DFT results

NiAu3As8 (R-3); MACE-MPA-0 (machine-learned potential); elastic constant C44 38.90 GPa; Poisson's ratio (Hill average) 0.325
InAgY (P-62m, hexagonal); PET-OMat-S (machine-learned potential); elastic constant C44 46.56 GPa; highest zone-centre vibration of the computed cell 149.8 cm⁻¹; Poisson's ratio (Hill average) 0.293; longitudinal speed of sound in a polycrystal 3.917 km/s; transverse speed of sound in a polycrystal 2.119 km/s; elastic Debye temperature 245.4 K
NiTiGe2 (P4/nmm, tetragonal); MACE-MPA-0 (machine-learned potential); elastic constant C44 85.30 GPa; Poisson's ratio (Hill average) 0.275; longitudinal speed of sound in a polycrystal 5.427 km/s; transverse speed of sound in a polycrystal 3.022 km/s; elastic Debye temperature 407.4 K
IrV3Zr2 (R-3m, rhombohedral); PET-MAD-S 1.6 (machine-learned potential); elastic constant C44 66.00 GPa; Poisson's ratio (Hill average) 0.321; longitudinal speed of sound in a polycrystal 4.894 km/s; transverse speed of sound in a polycrystal 2.512 km/s; elastic Debye temperature 327.8 K
Al3Cu2PtZr3 (P-62m, hexagonal); EAM (force field) (remark: doubtful: it relaxed to a cell whose proportions differ from the given one's by over 8%); elastic constant C44 31.53 GPa; Poisson's ratio (Hill average) 0.412; longitudinal speed of sound in a polycrystal 4.389 km/s; transverse speed of sound in a polycrystal 1.696 km/s; elastic Debye temperature 221.8 K
Pd5AuPt2 (I4/mmm, tetragonal); PET-OMAD-S (machine-learned potential); elastic constant C44 73.04 GPa; highest zone-centre vibration of the computed cell 227.8 cm⁻¹; Poisson's ratio (Hill average) 0.393; longitudinal speed of sound in a polycrystal 4.156 km/s; transverse speed of sound in a polycrystal 1.744 km/s; elastic Debye temperature 238.6 K
scheelite-type calcium molybdate; PET-OMat-S (machine-learned potential); elastic constant C44 29.04 GPa; Poisson's ratio (Hill average) 0.309; longitudinal speed of sound in a polycrystal 5.293 km/s; transverse speed of sound in a polycrystal 2.784 km/s; elastic Debye temperature 389.9 K [measured: C44 36.9 GPa (single crystal, 293 K), Poisson's ratio 0.29, longitudinal speed of sound 5.601 km/s (tetragonal, single crystal, 298 K, Hill average of single-crystal constants, adiabatic, ultrasonic pulse), transverse speed of sound 3.06 km/s (293 K, Hill average from single-crystal elastic constants), Debye temperature 432.8 K (298 K, from elastic constants, Hill average from single-crystal elastic constants, ultrasonic pulse)]
Au8Rh (I4/mmm, tetragonal); MACE-MPA-0 (machine-learned potential); elastic constant C44 38.55 GPa; highest zone-centre vibration of the computed cell 132.6 cm⁻¹; Poisson's ratio (Hill average) 0.409; longitudinal speed of sound in a polycrystal 3.191 km/s; transverse speed of sound in a polycrystal 1.252 km/s; elastic Debye temperature 162.3 K
Sn4SeS4 (I4/m, tetragonal); MACE-MPA-0 (machine-learned potential); elastic constant C44 11.85 GPa; highest zone-centre vibration of the computed cell 179.1 cm⁻¹; energy of mixing from Sn4S5 and Sn4Se5 in the I4/m structure -1.572 meV/atom; Poisson's ratio (Hill average) 0.344; longitudinal speed of sound in a polycrystal 3.785 km/s; transverse speed of sound in a polycrystal 1.847 km/s
K2Na2OBr2 (I4/mmm); PBEsol; elastic constant C44 8.05 GPa; highest zone-centre vibration of the computed cell 402.9 cm⁻¹; Poisson's ratio (Hill average) 0.286; longitudinal speed of sound in a polycrystal 3.544 km/s; transverse speed of sound in a polycrystal 1.940 km/s; elastic Debye temperature 212.8 K
MnAg2SiS4 (I-42m, tetragonal); SevenNet-0 (machine-learned potential); elastic constant C44 11.52 GPa; highest zone-centre vibration of the computed cell 435.8 cm⁻¹; Poisson's ratio (Hill average) 0.398; longitudinal speed of sound in a polycrystal 3.975 km/s; transverse speed of sound in a polycrystal 1.637 km/s; elastic Debye temperature 197.8 K
ZnAg6Ni (P4/mmm, tetragonal); MACE-MPA-0 (machine-learned potential); elastic constant C44 46.99 GPa; highest zone-centre vibration of the computed cell 163.0 cm⁻¹; Poisson's ratio (Hill average) 0.347; longitudinal speed of sound in a polycrystal 3.635 km/s; transverse speed of sound in a polycrystal 1.760 km/s; elastic Debye temperature 230.5 K
ZnCo4Hf5 (P4/mmm, tetragonal); r2SCAN (remark: doubtful); elastic constant C44 83.46 GPa; Poisson's ratio (Hill average) 0.270; longitudinal speed of sound in a polycrystal 4.523 km/s; transverse speed of sound in a polycrystal 2.540 km/s; elastic Debye temperature 332.1 K
ordered SrMg0.8Zn0.2 (P4/mmm, tetragonal); MACE-MPA-0 (machine-learned potential); elastic constant C44 21.45 GPa; Poisson's ratio (Hill average) 0.222; longitudinal speed of sound in a polycrystal 3.818 km/s; transverse speed of sound in a polycrystal 2.283 km/s; elastic Debye temperature 229.3 K
GaCa4P (P4/mmm, tetragonal); PET-OMat-S (machine-learned potential); elastic constant C44 14.51 GPa; Poisson's ratio (Hill average) 0.270
LuPO4 (P4/nbm); r2SCAN; elastic constant C44 126.2 GPa; Poisson's ratio (Hill average) 0.273; longitudinal speed of sound in a polycrystal 6.496 km/s; transverse speed of sound in a polycrystal 3.631 km/s; elastic Debye temperature 550.6 K [measured: LuPO4 (I41/amd): Poisson's ratio 0.31 (Hill average of elastic constants measured by Brillouin scattering), longitudinal speed of sound 6.396 km/s (single crystal, Hill average of earlier measured single-crystal elastic constants), transverse speed of sound 3.351 km/s (single crystal, Hill average of earlier measured single-crystal elastic constants), Debye temperature 495.1 K (single crystal, from elastic constants)]